Q: What does PBE+D3(BJ) give for a sheet of BiSbSe3 (space group No. 160) (2 layers) (remark: doubtful)?
A: The IP is 5.34 eV.

Q: What does SCAN give for Cd3Zn2Se4Te(010) surface (space group No. 8) (4.3 Å film)?
A: The IP is 5.94 eV.

Q: What does optB88-vdW give for ZnWO4(001) surface (space group No. 13) (4.9 Å film)?
A: The IP is 8.13 eV.

Task: estimate the GGA-PBE result for a sheet of SnCrTe3.
Answer: IP 4.75 eV

Q: What does r2SCAN+D3(BJ) give for a sheet of InTe (space group No. 160) (3 layers) (remark: doubtful)?
A: The IP is 5.10 eV.

Q: What does GGA-PBE give for wurtzite ZnO(10-10) surface (8.5 Å film)?
A: The IP is 5.82 eV.
In the lab, it shows an ionisation energy of 7.82 eV ((10-10) face).

Q: What does GGA-PBEsol give for AlH3(11-20) surface (space group No. 167) (6.6 Å film)?
A: The IP is 6.17 eV.

Q: What does GGA-PBEsol give for a sheet of ordered Al0.75Ga0.25N?
A: The IP is 5.41 eV.

Task: estimate the optB88-vdW result for Ta2O5(110) surface (space group No. 65) (14.9 Å film).
Answer: IP 6.65 eV

Task: estimate the GGA-PBEsol result for In2NAs(11-20) surface (space group No. 160) (7.7 Å film).
Answer: IP 4.83 eV

Q: What does GGA-PBE give for ZrGeO4(100) surface (space group No. 119) (3.9 Å film)?
A: The IP is 7.70 eV.

Task: estimate the HSE03 result for CdBiS2Br(110) surface (space group No. 12) (7.8 Å film).
Answer: IP 6.73 eV

Q: What does r²SCAN give for a sheet of Pt4SeS7 (space group P3m1) (3 layers) (remark: doubtful)?
A: The IP is 5.72 eV.

Q: What does HSE06@PBE give for the (100) surface of BaSrF4 (space group P4/nmm) (8.4 Å film)?
A: The IP is 8.21 eV.

Task: estimate the PBE+rVV10L result for the (110) surface of K2BrI (space group P4/mmm) (8.9 Å film).
Answer: IP 5.21 eV

Task: estimate the HSEsol result for InGa2As3(100) surface (space group No. 44) (4.1 Å film).
Answer: IP 5.63 eV

Task: estimate the rev-vdW-DF2 result for a sheet of TlI (space group No. 63) (3 layers).
Answer: IP 5.26 eV
In experiments on TlI (Cmcm), the ionisation energy is 5.6 eV (photoelectric emission).

Task: estimate the PBE+D3(BJ) result for zinc-blende CdSe(110) surface (12.9 Å film).
Answer: IP 5.64 eV
Experiment gives CdSe (phase not stated) an ionisation energy of 6.62 eV (single crystal, (110) face, 1x1 surface).

Task: estimate the GGA-PBEsol result for ordered Mg0.75Zn0.25O(110) surface (space group No. 123) (6.3 Å film).
Answer: IP 4.80 eV

Task: estimate the r²SCAN result for SnO2(0001) surface (space group No. 154) (12.5 Å film).
Answer: IP 7.58 eV
As measured, SnO2 (P42/mnm) has an ionisation energy of 7.9 eV (valence band maximum relative to vacuum).

Q: What does rev-vdW-DF2 give for ordered Sc0.5In0.5N(010) surface (space group No. 59) (9.1 Å film)?
A: The IP is 4.38 eV.

Task: estimate the GGA-PBE result for the (0001) face of quartz (SiO2) (space group No. 154) (7.3 Å film).
Answer: IP 8.48 eV
In experiments on SiO2 (amorphous), the ionisation energy is 9.4 eV.

Task: estimate the HSE03 result for a (110) film of TiO2 (about 10 Å thick).
Answer: IP 8.36 eV

Q: What does GGA-PBEsol give for YGaAl2N4(010) surface (space group No. 12) (6.1 Å film) (remark: doubtful: the cells may differ in a second way, such as a distortion that only some of them made, so their differences needn't come from the stated change)?
A: The IP is 3.84 eV.